Simulation summary

With HSEsol, we obtain for AlB2-type zirconium diboride a bulk modulus of 261 GPa. In experiments on it, the bulk modulus is 240.1 GPa (single crystal, 300 K, rectangular parallelepiped resonance).
Calculations on Bi₂Ga₄O₉ [Pbam] with AM05 yield a mean atomic volume of 13 Å3/atom. Experimentally, it has a volume of 12.27 Å³/atom (293 K, diffraction).
With PBE+U, we obtain for Mo2N [I41/amd] an aggregate shear modulus of 91.3 GPa, an isotropic modulus of elasticity E of 218 GPa, a ν_iso of 0.191, a c11 of 262 GPa, a c12 of 67.3 GPa and a c13 of 31.0 GPa. Experimentally, Mo2N (fcc, Fm-3m) has a Young's modulus of 401 GPa (film, nanoindentation).
Calculations on VCl3 [R-3] with HSEsol yield a formation energy from the elements of -1.7 eV/atom. As measured, it has a formation enthalpy of -581 kJ/mol (298 K).